formula; space group; method; result; experiment
NaIrPtP2; P3121; DFT-PBE; volume 18.6 Å³/atom; -
magnesium tellurite; P-31m; DFT-PBE; volume 21.0 Å³/atom; -
Ni5V2O10; C2/m; r2SCAN+rVV10; net moment 0.00 μB/atom; -
Ca2MnPCl3; P3m1; r2SCAN+rVV10; volume 24.6 Å³/atom; -
MnO(OH); Cm; r2SCAN+rVV10; energy of formation -1.71 eV/atom; MnO(OH) (monoclinic, P21/c): formation enthalpy = -577 kJ/mol (298 K)
CsAgCoF5; C2/c; DFT-r2SCAN; "largest altermagnetic splitting 0.19 eV; mean altermagnetic splitting 0.049 eV; lead of the best altermagnetic order over the best other 1.4 meV per magnetic atom"; -
Tl2SiF6; Fm-3m; DFT-r2SCAN; volume 16.7 Å³/atom; -
Hf3Mo2Ir3; P63/mcm; DFT-PBE; "density 15.29 g/cm³; energy above competing phases 126 meV/atom; cohesive energy 7.32 eV/atom; states at Fermi level 0.62 per eV per atom"; -
α-sodium cobalt(II) phosphate; -; r2SCAN+U; calculated band gap 3.67 eV; -
LiSr2AlS4; P21; DFT-PBE; volume 23.0 Å³/atom; -
lithium ozonide; Imm2; r2SCAN+rVV10; volume 9.4 Å³/atom; volume = 9.78 Å³/atom (diffraction)
NaMnFeOsO6; R3; DFT-r2SCAN; calculated band gap 0.00 eV; -